Simulation summary

BLYP predicts that B20 CrSi has a mean atomic volume of 12.7 Å3/atom. Experimentally, it has a volume of 12.33 Å³/atom (diffraction).

OFR2 predicts that α-Hf has a mean atomic volume of 21.8 Å3/atom. Experiment gives Hf (P63/mmc) a volume of 22.35 Å³/atom (diffraction).

PBE0 gives monoclinic ZrO2 (P21/c) a mean atomic volume of 11.7 Å3/atom. Measurements on it find a volume of 11.88 Å³/atom (diffraction).

r2SCAN0 gives VCeO4 (I41/amd) a mean atomic volume of 14.6 Å3/atom. When it is measured, the volume is 14.83 Å³/atom (diffraction).

rVV10 predicts that CrB-type YSi has a mean atomic volume of 21.9 Å3/atom.

r2SCANh gives L10 FePt (P4/mmm) a mean atomic volume of 13.9 Å3/atom. As measured, it has a volume of 13.80 Å³/atom (diffraction).

r2SCANh gives Li2SiO3 (Cmc21) a mean atomic volume of 9.7 Å3/atom. Experiment gives it a volume of 9.83 Å³/atom (298 K, diffraction).

vdW-DF2 predicts that Rb2Cu2TiS4 (P42/mcm) has a mean atomic volume of 25.1 Å3/atom. As measured, Rb2Cu2TiS4 (P42/mcm) has a volume of 22.95 Å³/atom (153 K, diffraction).

vdW-DF-cx predicts that Ta2Tl4S11 (P-1) has a mean atomic volume of 25.0 Å3/atom. Experimentally, Ta2Tl4S11 (P-1) has a volume of 25.74 Å³/atom (diffraction).

vdW-DF2 predicts that tolbachite (CuCl2) has a mean atomic volume of 24.3 Å3/atom. As measured, it has a volume of 21.92 Å³/atom (diffraction).

revTPSS gives TlHgCl3 (Pnma) a mean atomic volume of 29.5 Å3/atom.

AM05 gives InNd4SbS9 (P43212) a mean atomic volume of 23.5 Å3/atom. As measured, it has a volume of 23.53 Å³/atom (293 K, diffraction).

revPBE+D3 predicts that shandite Sn2Co3S2 has a mean atomic volume of 14.9 Å3/atom. As measured, it has a volume of 15.54 Å³/atom (diffraction).

r2SCAN predicts that pyrochlore AgSbO3 has a mean atomic volume of 13.6 Å3/atom. Measurements on it find a volume of 13.44 Å³/atom (298 K, diffraction).

LDA predicts that chalcopyrite ZnGeAs2 has a mean atomic volume of 21.7 Å3/atom. Experimentally, ZnGeAs2 (I-42d) has a volume of 22.40 Å³/atom (diffraction).

B3LYP gives rock-salt GdAs a mean atomic volume of 26.5 Å3/atom. When it is measured, the volume is 25.08 Å³/atom (diffraction).